{"formula": "B2Fe2MnO6", "sg": "Pnnm", "xc": "PBE+U", "total magnetic moment per atom [Bohr magnetons per atom]": 0.0}
{"formula": "Mo3ReS4Se4", "sg": "P3m1", "case": "-2.25% biaxial strain in the (0001) plane, other dimensions held", "xc": "r2SCAN+rVV10", "N(E) within ~0.4 eV of EF [states/eV per atom]": 0.200, "spin polarisation near the Fermi level [%]": 41.71, "maximum spin magnetic moment on a single atom [Bohr magnetons]": 0.680}
{"formula": "HfO2", "sg": "Pca21", "xc": "PBE", "remark": "doubtful: it includes the strain energy of another functional's geometry", "energy relative to the fluorite phase [meV per atom]": -55.26}
{"formula": "AgH2NaO2", "sg": "Pma2", "case": "-1.2% (010) biaxial strain", "xc": "vdW-DF-cx", "remark": "doubtful", "hole eff. mass (directional harmonic avg.) [mₑ]": 2.628}
{"formula": "HfTa2NbC4", "sg": "Pmm2", "xc": "r2SCAN", "formation energy per atom [eV/atom]": -0.9}
{"formula": "ordered Na0.5Li0.5TaO2", "sg": "P-3m1", "case": "-0.8% (0001) biaxial strain", "xc": "PBE", "a [Å]": 2.918, "c-axis lattice parameter [Å]": 11.20, "volumetric mass density [g/cm^3]": 9.170, "mean distance to the closest neighbouring atom [Å]": 2.165, "shortest Ta–X distance (X in the first shell) [Å]": 2.151, "distance from tantalum to the furthest atom in its first coordination sphere [Å]": 2.155}
{"formula": "SnGeSi2O8", "sg": "Pm", "case": "-0.75% biaxial strain in the (001) plane", "xc": "HSE06@PBE", "theoretical minimum vertical band gap [eV]": 4.336}
{"formula": "BaGeSi", "sg": "R3m", "xc": "PBE+D3", "theoretical energy band gap [eV]": 0.0}
{"formula": "ordered Mg0.5Zn0.5S0.5Se0.25Te0.25", "sg": "P1", "xc": "PBE", "a [Å]": 6.699, "length of lattice vector b [Å]": 7.143, "c-axis lattice parameter [Å]": 8.294, "volumetric mass density [g/cm^3]": 3.766, "mean distance to the closest neighbouring atom [Å]": 2.453, "shortest Zn–X distance (X in the first shell) [Å]": 2.363}
{"formula": "WSe2", "case": "sheet", "xc": "r2SCAN", "ionization energy [eV]": 5.3}
{"formula": "Cu2SiO4", "sg": "I41/amd", "case": "-0.75% uniaxial strain along [001]", "xc": "PBEsol", "total magnetic moment per atom [Bohr magnetons per atom]": 0.3}
{"formula": "ordered Mg0.4Zn0.6Te", "sg": "Imm2", "xc": "PW91", "remark": "doubtful: it includes the strain energy of another functional's geometry", "formation energy per atom [eV/atom]": -0.6}
{"formula": "MoSSe", "sg": "P-6m2", "case": "shear strain of +4.5% between the [11-20] and [1-100] directions", "xc": "SevenNet-0+D3(BJ) (machine-learned potential)", "lowest zone-center optical phonon frequency (negative if imaginary) [cm-1]": 18.03}
{"formula": "ordered Sn0.5Ge0.5", "sg": "R-3m", "case": "+1% (0001) biaxial strain", "xc": "LDA", "average volume per atom [Å³/atom]": 28}
{"formula": "Ga3GdO6", "sg": "Cm", "xc": "PBEsol", "total magnetic moment per atom [Bohr magnetons per atom]": 0.7}
{"formula": "CSiTaTi", "sg": "R3m", "case": "pressure: 6 GPa", "xc": "SevenNet-0 (machine-learned potential)", "average volume per atom [Å³/atom]": 13}
{"formula": "AlBiO6Sc2", "sg": "R3", "xc": "HSE03", "theoretical energy band gap [eV]": 3.4}
{"formula": "HfSSe3Sn", "sg": "Pm", "xc": "PBE+D3(BJ)", "average volume per atom [Å³/atom]": 25}
{"formula": "Te2Zr", "case": "atomically thin sheet, +6% in-plane biaxial strain", "xc": "LDA", "N(E) within ~0.2 eV of EF [states/eV per atom]": 0.192, "energy relative to the unstrained structure [meV per atom]": 42.46, "average in-plane stress (tensile positive) [N/m]": 2.558}
{"formula": "AlLaO6PbTi", "sg": "P4_2/mmc", "case": "-1% (001) biaxial strain", "xc": "PET-MAD-S 1.6 (machine-learned potential)", "average volume per atom [Å³/atom]": 11}
{"formula": "AlRuTi2", "sg": "P4/mmm", "xc": "PBEsol", "average volume per atom [Å³/atom]": 15}
{"formula": "AgAu2Sn", "sg": "F-43m", "case": "in the AgPd2Sn lattice", "xc": "PBE", "mean distance to the closest neighbouring atom [Å]": 2.823, "average nearest-neighbor distance at the 8-coordinate Au site [Å]": 2.823}
{"formula": "3R-MoS2", "case": "+1.5% (0001) biaxial strain", "xc": "SevenNet-l3i5+D3(BJ) (machine-learned potential)", "average volume per atom [Å³/atom]": 18, "measured": "unstrained MoS2 (R3m): volume = 17.68 Å³/atom (diffraction)"}
{"formula": "Bi3GeS7Sc", "sg": "P3m1", "xc": "GLLB-SC", "theoretical minimum vertical band gap [eV]": 1.715}